Bi_Ge (site 2 of 7) in Ge7C in P3m1 (Bi doping level: 3.57%) was studied in DFT-PBEsol, where its density of states within about 0.4 eV of the Fermi level equals 0.161 states/eV per atom.

Within DFT-PBEsol, hexagonal niobium disilicide (0001) (11.0 Å slab) is found to have a work function of 4.13 eV. In the lab, NbSi2 (P6222) shows a work function of 4.19 eV (298 K).

Si2AsP3O14 in P1 was studied in DFT-PBEsol, where its volume equals 9.8 Å³ per atom.

Within DFT-PBE, the (010) surface of orthorhombic PtSi in Pnma (5.5 Å film) is found to have a density of states within about 0.4 eV of the Fermi level of 0.432 states/eV per atom.

CoCuAl2 in Cmme was studied in EAM (force field) (remark: doubtful: it relaxed to a cell whose proportions differ from the given one's by over 8%; without LO-TO splitting), where its top optical phonon equals 328 cm⁻¹.

The (100) surface of Ga3PBi2 in Imm2 (4.2 Å film) was studied in r2SCAN+SOC, where its electron affinity equals 3.62 eV.

Within HSE06@PBE, the (11-20) surface of NaSbTe2 in P3m1 (15.6 Å film) (remark: doubtful: the cells may differ in a second way, such as a distortion that only some of them made, so their differences needn't come from the stated change) is found to have a computed smallest direct gap of 1.434 eV. When bulk NaSbTe2 (alloy, Fm-3m) is measured, the band gap is 0.47 eV.

Within TPSS, a neutral N vacancy (site 3 of 4) in Ge3Si3N8 in C2 (28-atom cell) is found to have a largest spin moment on one atom of 0.212 μB.